DFT results

GaInN2 (space group No. 156)
functional: HSE06
calculated smallest direct gap: 1.089 eV
experimental value: In0.5Ga0.5N (alloy, wurtzite, P63mc): band gap = 1.75 eV (film, 295 K, optical absorption)

Sb3ScSe2Te4, sheet, +4.8% in-plane uniaxial strain perpendicular to the shortest lattice vector
functional: HSE06
calculated smallest direct gap: 1.490 eV

Pb2ZrTiO6 (space group P4/mmm)
functional: WC
calculated smallest direct gap: 1.658 eV

platinum diselenide, sheet, +0.5% in-plane uniaxial strain perpendicular to the shortest lattice vector
functional: HSEsol
calculated smallest direct gap: 2.179 eV

MoTe4W, sheet, isotropic in-plane strain of +0.8%
functional: PBE
remark: doubtful: the k-points may have missed a band edge, or a crossing of bands
calculated smallest direct gap: 0.980 eV

lithium scandium tetrafluoride (space group No. 166), 1.5 GPa
functional: r2SCAN+rVV10
calculated smallest direct gap: 6.563 eV

TiSiC2 (space group P3m1), -3% uniaxial strain along [0001]
functional: HSE06
calculated smallest direct gap: 2.288 eV

B1 zinc(II) oxide, uniaxially strained by -1% along [110]
functional: PBE0@PBE
calculated smallest direct gap: 4.463 eV
experimental value: unstrained ZnO (P63mc): band gap = 3.37 eV (powder, 10 K, photoluminescence)

As3Ga4P (space group No. 7), (010) biaxial strain, ε_∥ = +3%, ε_⊥ = 0
functional: r2SCAN
calculated smallest direct gap: 0.712 eV
experimental value: As3Ga4P (alloy, F-43m): band gap = 1.72 eV (film, photoluminescence)

3R-MoSSe (space group R3m)
functional: r2SCAN+rVV10
calculated smallest direct gap: 1.683 eV

F3La4N3 (space group No. 10), -3% (001) biaxial strain
functional: HSEsol
calculated smallest direct gap: 1.902 eV

silicon
functional: HSE03
calculated smallest direct gap: 3.153 eV
experimental value: smallest direct gap = 3.4 eV (298 K, at Γ)

B-tantala (space group No. 15), 6 GPa
functional: vdW-DF-cx
calculated smallest direct gap: 3.372 eV
experimental value: Ta2O5 (Amm2) at ambient pressure: band gap = 4.0 eV (powder, diffuse reflectance)

magnesium peroxide (space group No. 166), applied [1-100]–[0001] shear of +5.4%
functional: GW (G0W0 from LDA)
calculated smallest direct gap: 5.169 eV
experimental value: MgO2 (Pa-3): optical gap = 4.41 eV (nanostructure, UV-Vis absorption)

Hf2O8TiZr (space group No. 12)
functional: r2SCAN0
calculated smallest direct gap: 5.079 eV

magnesium tin nitride (space group No. 156)
functional: HSE06
calculated smallest direct gap: 0.728 eV
experimental value: MgSnN2 (alloy, Fm-3m): band gap = 2.3 eV

Sr2ZrTiO6 (space group P4/mcc), +3% biaxial strain in the (001) plane, other dimensions held
functional: optB88-vdW
calculated smallest direct gap: 2.342 eV

Mo2S3Se (space group No. 156)
functional: r2SCAN
calculated smallest direct gap: 1.216 eV

Ga3InS3Se (space group No. 156), uniaxially strained by -3% along [0001]
functional: GW (G0W0 from PBE)
calculated smallest direct gap: 1.778 eV

zinc telluride
functional: rSCAN
calculated smallest direct gap: 1.816 eV
experimental value: band gap = 2.28 eV (zincblende, 300 K)

barium chloride (space group No. 189), uniaxially strained by -1.5% along [11-20]
functional: PBEsol
calculated smallest direct gap: 4.426 eV

cubic BaTiO3 (space group Pm-3m), +1.6% biaxial strain in the (001) plane, other dimensions held
functional: HSE06
calculated smallest direct gap: 3.084 eV
experimental value: unstrained BaTiO3 (Pm-3m): band gap = 3.41 eV (thermal gap from high-temperature equilibrium conductivity (above 600 C), conductivity minimum vs PO2)

Bi2Sb2Se3Te3, sheet
functional: HSE06@PBE
calculated smallest direct gap: 1.123 eV

lanthanum yttrium oxide (space group No. 156), (10-10) biaxial strain, ε_∥ = -1.5%, ε_⊥ = 0
functional: HSE06@PBE
calculated smallest direct gap: 6.217 eV

LiNaNbO6Ta (space group No. 5), uniaxially strained by -0.5% along [001]
functional: HSE06@PBE
calculated smallest direct gap: 5.942 eV

aluminum nitride (space group No. 225), -1% (001) biaxial strain
functional: PBEsol
calculated smallest direct gap: 5.805 eV
experimental value: AlN (F-43m): smallest direct gap = 5.93 eV (film, spectroscopic ellipsometry)

MgS10Zn (space group No. 12), fixed MgCdS10 cell
functional: PBE0@PBE
calculated smallest direct gap: 2.533 eV

SrCeO3 (space group P3m1), -4.5% biaxial strain in the (0001) plane
functional: PBE
calculated smallest direct gap: 1.998 eV

CdMgSeTe (space group No. 25), fixed MgZnSeTe cell
functional: HSE06
calculated smallest direct gap: 2.367 eV

C2HfSi (space group No. 8), applied [001]–[010] shear of +1.2%
functional: PBEsol
calculated smallest direct gap: 0.879 eV

O5WZr (space group No. 107), 15 GPa
functional: PBEsol
calculated smallest direct gap: 1.736 eV

La2ScYO6 (space group P4/mmm)
functional: PBEsol
calculated smallest direct gap: 1.752 eV